Calculated properties

With r2SCAN, we obtain for In2AuAg [P-3m1] (on the lattice of PdAuIn2) a mean nearest-neighbour distance of 2.766 angstrom and a mean bond length between the Ag site and its 8 nearest neighbours of 2.796 angstrom.
With r2SCAN+D3(BJ), we obtain for Sn2S3Se [P-1] (+1.6% biaxial strain in the (100) plane) a softest optical mode frequency at q = 0 (negative if unstable) of 68.91 cm^-1.
With PET-OMAD-S (machine-learned potential), we obtain for Ti2GeN [R-3m] a single-crystal elastic constant C44 of 26.03 GPa, a Poisson's ratio νH in the Hill approximation of 0.373, a speed of sound (longitudinal, polycrystalline) of 6.080 km/s, a polycrystalline transverse sound velocity of 2.737 km/s and a θD from the mean sound velocity of 394.2 K.
With r2SCAN+rVV10, we obtain for Heusler Pd2MnGe [Fm-3m] a density of states within about 0.2 eV of the Fermi energy of 0.409 states/eV per atom, an average band velocity magnitude at EF of 7.227 10⁵ m/s, a spin polarization ratio near the Fermi energy of -4.87 % and a maximum atom-resolved spin moment of 4.173 μ_B.
Calculations on Sn2CdAs2 [R-3m] with optB86b-vdW yield an E_f of -0.1 eV/atom.
Calculations on VTl3Se4 [I-43m] (+3% biaxial strain in the (111) plane) with PBEsol yield a calculated band-gap energy of 1.4 eV.
With LDA, we obtain for BiKSTe [R3m] a shear modulus (VRH average) of 20.93 GPa, a Young's modulus E in the Hill approximation of 52.73 GPa, a single-crystal elastic constant C11 of 70.82 GPa, a single-crystal elastic constant C12 of 21.08 GPa and a single-crystal elastic constant C13 of 23.64 GPa.
With r2SCAN+SOC, we obtain for PtMoS2Te2 [P3m1] a net magnetic moment μ of 0.4 μ_B/atom.
Calculations on AuBa2P [Fm-3m] with TASK yield a direction-averaged hole mass mh (harmonic mean) of 0.313 m_e.
Calculations on TaAlPb2O6 [Fm-3m] with LDA (remark: doubtful: it includes the strain energy of another functional's geometry) yield an E_f of -2.7 eV/atom.
Calculations on LaGeAl [P63/mmc] with PBEsol (remark: doubtful) yield a density of states within about 0.2 eV of the Fermi energy of 0.263 states/eV per atom and a ħω_p,c of 1.863 eV.
With vdW-DF2, we obtain for SnCu3Sr2 [R-3m] an E_f of -0.2 eV/atom.
With PET-OMat-S (machine-learned potential), we obtain for CaNi2Si [R-3m] a single-crystal elastic constant C44 of 17.74 GPa, a Poisson's ratio νH in the Hill approximation of 0.302, a speed of sound (longitudinal, polycrystalline) of 5.293 km/s, a polycrystalline transverse sound velocity of 2.821 km/s and a θD from the mean sound velocity of 365.2 K.
Calculations on Pb2AuNi [P-3m1] (-3.6% biaxial strain in the (10-10) plane, other dimensions held) with N12-SX yield a density of states within about 0.2 eV of the Fermi energy of 0.361 states/eV per atom and an average band velocity magnitude at EF of 10.57 10⁵ m/s.
Calculations on phosphorus [P2/m] with r2SCAN+D3(BJ) yield a volume of 20 Å3/atom. In experiments on P (Cmce), the volume is 19.03 Å³/atom (293 K, diffraction).
With HSE06, we obtain for AlMnV [I4mm] a density of states within about 0.2 eV of the Fermi energy of 0.614 states/eV per atom, an average band velocity magnitude at EF of 3.877 10⁵ m/s, a shear modulus (VRH average) of 126.4 GPa, a Young's modulus E in the Hill approximation of 311.8 GPa, a single-crystal elastic constant C11 of 373.9 GPa and a single-crystal elastic constant C12 of 123.6 GPa.